1. POF in P2$_1$, +3.6% uniaxial strain along [001]: DFT (LDA) (remark: doubtful: the cell may not be fully relaxed) computed bandgap 3.80 eV
2. MoTiCSi in R3m, at 3 GPa: DFT (LDA) density of states within about 0.2 eV of the Fermi energy 0.776 states/eV per atom, Fermi-surface average of v$_F$ 3.419 10⁵ m/s
3. CuHg$_2$AlSe$_4$ in Cm: WC (remark: doubtful: it includes the strain energy of another functional's geometry) E$_f$ -0.36 eV per atom
4. Cu$_4$AgSn in C2: DFT-PBEsol (remark: without LO-TO splitting) top zone-centre optical mode 219 cm⁻¹
5. AgCuIn$_2$ in P$\bar{6}$m2: DFT-r2SCAN atomic volume 19.2 Å^3/atom
6. güggenite (MgCu$_2$O$_3$), -1% uniaxial strain along [100]: DFT-r2SCAN longest Cu–neighbour distance in the first coordination sphere 2.001 Å, average lateral strain 0.424 %
7. AuSbTe in C2/c: evGW0@r2SCAN computed bandgap 0.74 eV
8. Mg$_2$CdZn$_2$Se$_5$ in I$\bar{4}$m2: LMBJ electron effective mass m* 0.22 m0
9. BaAl$_2$TiO$_6$ in I$\bar{4}$2m: MACE-MPA-0 (machine-learned potential) lowest optical phonon frequency at Γ (imaginary shown as negative) -262.8 cm⁻¹
10. VCo$_2$Al in P4/mmm: DFT-PBEsol atomic volume 11.5 Å^3/atom
11. C$_5$H$_4$N$_2$O$_2$ in P2$_1$/m, at 1 GPa: rVV10 (remark: without LO-TO splitting) top zone-centre optical mode 3192 cm⁻¹
12. Zr3Ir2Cu in Cmmm: DFT (LDA) density of states within about 0.2 eV of the Fermi energy 0.646 states/eV per atom
13. BaSrSbBr in R3m: rev-vdW-DF2 E$_f$ -1.63 eV per atom
14. PdSnS$_4$ in P2/m: DFT (LDA) (remark: doubtful: it relaxed to a cell whose proportions differ from the given one's by over 8%) density of states within about 0.2 eV of the Fermi energy 0.166 states/eV per atom
15. ZnInF$_6$ in R$\bar{3}$, -1.2% uniaxial strain along [0001]: DFT-PBEsol density of states within about 0.2 eV of the Fermi energy 1.035 states/eV per atom, energy relative to the unstrained structure 0.017 meV per atom, stress along the uniaxial loading direction (positive for tension) -0.436 GPa
16. Ta2Pt in I4/mcm: PET-OMat-S (machine-learned potential) G$_H$ 96.01 GPa, VRH Young's modulus 252.7 GPa, stiffness matrix element C11 355.3 GPa, stiffness matrix element C12 199.0 GPa, stiffness matrix element C13 110.8 GPa, stiffness matrix element C33 510.5 GPa
17. V$_4$MoIr$_5$ in P4/mmm: DFT-r2SCAN density of states within about 0.2 eV of the Fermi energy 0.960 states/eV per atom
18. CoNi$_3$ in I4/mmm: SevenNet-l3i5 (machine-learned potential) E$_f$ 0.00 eV per atom
19. ZnAl$_2$O$_4$ spinel, +0.5% uniaxial strain along [110]: DFT-HSE06 atomic volume 9.5 Å^3/atom; vs observed: unstrained ZnAl2O4 (Fd-3m): volume 9.44 Å³/atom (diffraction)
20. Tl$_2$SnF$_2$Cl$_4$ in C2/m, +2% biaxial strain in the (001) plane: DFT-HSE06 computed lowest direct bandgap 4.516 eV
21. TaWZr$_2$C$_4$ in R$\bar{3}$m, on the lattice of VWZr2C4: N12 computed bandgap 0.00 eV
22. YRh$_2$B$_2$C in I4/mmm, at 10 GPa: r2SCAN+SOC atomic volume 11.7 Å^3/atom
23. AlBN$_2$ in P$\bar{4}$m2, +3% biaxial strain in the (110) plane, other dimensions held: DFT-PBEsol electron effective mass m* 0.42 m0
24. tetragonal Ag₄CuAuNb₂Te₈ in I-4m2, at p = 4.5 GPa: revPBE0 computed bandgap 2.19 eV